Calculated properties

| Formula | Symmetry | System | Theory | Remark | Result | experiment |
|---|---|---|---|---|---|---|
| Ga5Te6Cl3 | Pm | - | r2SCAN+rVV10, averaged at 300 K | - | mean hole mass 0.77 mₑ | - |
| PdBa2H6 | Fmmm | - | r2SCAN | - | magnetic moment 0.0 μB/atom | - |
| PtCa3Sr | I4mm | - | r2SCAN | - | share of sunlight that a flat surface absorbs 34 %; plasmonic quality −ε1/ε2 at 633 nm 1.26; reflectance at 633 nm 68 %; transmittance of daylight through a film 10 nm thick 55 %; contrast of the reflectance between polarisations at 633 nm 5 points; ratio of the second-greatest to the greatest of the three principal plasma energies 0.91 | - |
| AlIr2Mg | P4/mmm | - | r2SCAN | - | plasma energy in r2SCAN 7.23 eV; resistivity at 300 K of a square wire 8 nm wide in r2SCAN 9.1 μΩ cm; phonon-limited resistivity at 77 K by Ziman's formula 0.34 μΩ cm; rise of the phonon-limited resistivity with temperature at 300 K in r2SCAN 0.372 % per K; Drude lifetime of the electrons at 300 K in r2SCAN 43.6 fs; ratio of the highest to the lowest resistivity by direction in r2SCAN 1.09 | - |
| AlTaHfC | P-6m2 | - | r2SCAN | - | magnetic moment 0.0 μB/atom | - |
| ordered K1.5Na0.5PO3F | P-3m1 | - | HSE06 | - | calculated least direct gap 6.62 eV | - |
| LiLaO3H2 | P2_1/m | - | HSE06 | - | volume 15 Å³/atom | - |
| NaTaB2O6 | R-3 | - | DD-r2SCANH with spin-orbit coupling | - | excess of the least direct gap over the band gap by DD-r2SCANH 0.34 eV | - |
| ordered Zr0.5Ti0.5Te2 | P-3m1 | - | r2SCAN+rVV10 | - | formation energy -0.9 eV/atom | - |
| ThOSe | P4/nmm | - | a calculation of effective masses (r2SCAN on HSE06's structure, without spin-orbit coupling) | - | mean hole mass 0.49 mₑ; density-of-states mass of the electrons 0.55 mₑ; electron mass in the lightest direction 0.40 mₑ; electron mass in the heaviest direction 1.09 mₑ; electrons' distance to the next band at their edge 1.15 eV; density-of-states mass of the holes 0.85 mₑ | - |
| PbICl | P4/nmm | - | rev-vdW-DF2 | - | magnetic moment 0.0 μB/atom | - |
| Ca2HfO4 | Pbam | - | r2SCAN | - | formation energy -3.5 eV/atom | - |
| RbLiBr2 | Cmc21 | - | r2SCAN | - | static dielectric constant 8 | - |
| PtNa2H6 | Fm-3m | - | r2SCAN | - | hole mass in the heaviest direction 1.17 mₑ; holes' distance to the next band at their edge 0.58 eV; electrons' least distance to the next band, among the states near their edge 3.68 eV; holes' least distance to the next band, among the states near their edge 0.00 eV; complexity factor of the holes 21.5 | - |
| Cs2(ClO4)Br | I-42m | - | r2SCAN | - | density 3.45 g/cm³; energy above competing phases 95 meV/atom; cohesive energy 2.88 eV/atom | - |
| CuAlS2O8 | C2/m | - | r2SCAN | without LO-TO splitting | highest zone-center phonon 1267 cm-1 | - |
| K6HCl3 | P3m1 | - | r2SCAN, for the best-conducting or the mean polarisation | - | photon energy at which transitions between bands give an ε2 of 1 for the best-conducting or the mean polarisation 4.98 eV; energy of the lowest plasmon for the best-conducting or the mean polarisation 1.74 eV | - |
| hexagonal Li3Sb | P6_3/mmc | - | r2SCAN, of the electrons alone, at long wavelengths | - | refractive index 2.676; birefringence 0.053 | - |
| ZrLi3N2 | R-3m | - | r2SCAN | - | formation energy -1.0 eV/atom | - |
| SnCuLa3S7 | P6_3 | - | r2SCAN | - | formation energy -1.8 eV/atom | - |
| ordered K0.5Na0.5IO3 | R3 | - | r2SCAN | - | hydrostatic piezoelectric coefficient 29.8 pC/N; least principal strain coefficient in a field along the polar axis -10.2 pC/N; largest piezoelectric shear coefficient 47.1 pC/N; largest coupling of a shear thickness vibration 20.7 % | - |
| Hg3ZrSe2Cl6 | P21/c | - | HSE06 | - | calculated band gap 3.8 eV | - |
| A15 Nb3Ga | Pm-3n | - | PBE | - | volume 17 Å³/atom | volume 17.21 Å³/atom (diffraction) |
| HfBe2N2 | P6_3/mmc | - | r2SCAN | - | formation energy -1.2 eV/atom | - |
| BiPSe2S2 | P-1 | - | r2SCAN+D4 | - | lowest optical vibration at Γ 39 cm⁻¹; highest vibration at Γ, with the longitudinal shift 570 cm⁻¹ | - |
| BeLiF3 | R3c | - | r2SCAN+rVV10 | - | magnetic moment 0.0 μB/atom | - |
| SrNa2SbH | Pmma | - | r2SCAN+rVV10 | - | density-of-states mass of the electrons 0.51 mₑ; electron mass in the lightest direction 0.40 mₑ; electron mass in the heaviest direction 0.71 mₑ; electrons' distance to the next band at their edge 0.32 eV; density-of-states mass of the holes 0.59 mₑ; hole mass in the lightest direction 0.12 mₑ | - |
| LaNiN | P42/mmc | - | isotropic Eliashberg theory in PBEsol | - | superconducting temperature by isotropic Eliashberg theory 0.3 K | - |
| TiOF2 | Cc | - | r2SCAN, of the electrons alone | - | birefringence 0.523; refractive index 1.948 | - |
| Sc2YI4Br2 | P-3m1 | - | r2SCAN+rVV10 | - | volume 32 Å³/atom | - |
| rock-salt BaSe | Fm-3m | start: r²SCAN | GW (G0W0 from r2SCAN) | - | calculated band gap 3.6 eV | band gap 3.42 eV (NaCl type, single crystal, 2 K, indirect, X conduction band to Gamma valence band) |
| LiCaBr3 | Imm2 | - | r2SCAN | - | calculated least direct gap 5.36 eV | - |